Benchmark for U3Co7B2 (P63/mmc)

### Volume
| source | value | notes |
|---|---|---|
| r2SCAN | 12.26 Å³/atom | calculated |
| expt. | 12.48 Å³/atom | diffraction |

### Density
| source | value | notes |
|---|---|---|
| r2SCAN | 12.96 g/cm³ | calculated |
| expt. | 12.73 g/cm³ | Dy3Ni7B2 type, X-ray diffraction |